Computed values

We ran PET-OMat-S (machine-learned potential) on Cs<sub>4</sub>Au<sub>2</sub>BiSb (space group #38) and found that its lowest optical phonon at the zone centre (negative if imaginary) is 24.94 cm⁻¹.
We ran DFT-r2SCAN on Cs3AgO (space group P63/mmc) (remark: doubtful) and found that its mean electron effective mass is 0.65 m_e.
We ran DFT-HSE06 on Ba<sub>2</sub>Y<sub>2</sub>Zn<sub>3</sub>Ag<sub>5</sub> (space group #1) and found that its volume is 25.3 Å³/atom.
When La2AsN (space group P4/mmm) is calculated with DFT-r2SCAN, the lowest optical phonon at the zone centre (negative if imaginary) is -213.3 cm⁻¹.
We ran DFT-PBEsol on ordered Cs<sub>0.25</sub>K<sub>0.25</sub>Rb<sub>0.5</sub>MgSb (space group #107) (remark: without LO-TO splitting) and found that its highest zone-center phonon frequency is 261 cm-1.
When CaPdAu (space group #74) is calculated with optB88-vdW, the density of states within about 0.2 eV of the Fermi level is 0.328 states/eV per atom.
We ran PBEsol+SOC on Ga6AsSb5 (space group P3m1) (remark: doubtful: it includes the strain energy of another functional's geometry) and found that its formation energy is -0.13 eV/atom.
When CsNaHgO<sub>2</sub> (space group #107) is calculated with DFT-HSE06, the formation energy is -0.88 eV/atom.
We ran sX-LDA on Ga<sub>5</sub>Sb<sub>3</sub>Te<sub>3</sub> (space group #25) and found that its calculated band gap is 0.36 eV.
We ran DFT-PBEsol on YHf<sub>2</sub>N<sub>3</sub> (space group #164) (under uniaxial strain of -2% in the [0001] direction) and found that its lowest optical phonon at the zone centre (negative if imaginary) is 107.4 cm⁻¹.
When MgGa<sub>2</sub>Te<sub>4</sub> (space group #111) is calculated with DFT-PBEsol, the volume is 31.4 Å³/atom.
We ran r2SCAN+D3(BJ) on ZrTiS4Br3Cl (space group P1) and found that its mean distance from Ti to its 8 nearest neighbours is 2.567 Å.
When antiperovskite La<sub>3</sub>InC is calculated with DFT-r2SCAN, the lattice constant a is 5.255 Å, the density is 6.221 g/cm³, the mean distance to the nearest neighbour is 2.845 Å and the mean distance from In to its 12 nearest neighbours is 3.716 Å. Experiment gives it a = 5.197 Å.
When Zr<sub>4</sub>PdHg (space group #123) is calculated with DFT-HSE06, the lowest optical phonon at the zone centre (negative if imaginary) is 71.06 cm⁻¹.
We ran PBEsol on HSE06 bands+SOC on ordered Ga<sub>0.5</sub>Al<sub>0.5</sub>N (space group #123) (+1% (100) biaxial strain) and found that its electron mobility at 300 K (mean over directions) is 959.0 cm²/(V s), its electron mobility at 300 K (in the strained plane, on average) is 996.8 cm²/(V s) and its electron mobility at 300 K (normal to the strained plane) is 883.3 cm²/(V s). As measured, Ga0.5Al0.5N (alloy, P63mc) has an electron mobility of 33.6 cm²/(V s) (film, doped, 1.4e+18 carriers per cm³, 295 K, Hall mobility, van der Pauw Hall effect).
When In<sub>6</sub>P<sub>3</sub>AsSb<sub>2</sub> (space group #156) (under uniaxial strain of -0.5% in the [1-100] direction) is calculated with DFT-r2SCAN, the calculated band gap is 0.00 eV.
We ran r2SCAN+rVV10 on ordered ZrS<sub>0.5</sub>SeTe<sub>0.5</sub> (space group #156) (at the lattice parameters of Ge<sub>2</sub>SSe<sub>2</sub>Te) and found that its density of states within about 0.2 eV of the Fermi level is 0.244 states/eV per atom.
When ordered In<sub>0.6</sub>Ga<sub>0.4</sub>As<sub>0.8</sub>Sb<sub>0.2</sub> (space group #160) is calculated with DFT-r2SCAN (remark: without LO-TO splitting), the highest zone-center phonon frequency is 255 cm-1.
We ran MGGAC on TiMn<sub>2</sub>Ga (space group #225) ((001) biaxial strain, ε<sub>∥</sub> = +2.4%, ε<sub>⊥</sub> = 0) (remark: doubtful) and found that its net magnetic moment is 1.32 μB/atom.
We ran r2SCAN+D3(BJ) on Al2Se2S (space group Cm) and found that its calculated smallest direct gap is 2.828 eV.
When KICl (space group Cm) is calculated with DFT-PBEsol, the formation energy is -1.32 eV/atom.
We ran DFT-PBEsol on Cu<sub>2</sub>SiS<sub>3</sub> (space group #44) and found that its volume is 17.1 Å³/atom.
We ran DFT-PBEsol on Ta<sub>3</sub>Ir<sub>5</sub> (space group #38) (3 GPa) and found that its lowest optical phonon at the zone centre (negative if imaginary) is 88.73 cm⁻¹.
When Ta<sub>2</sub>TiVSi<sub>4</sub> (space group #25) is calculated with PET-OMAD-S (machine-learned potential), the lowest optical phonon at the zone centre (negative if imaginary) is 104.1 cm⁻¹.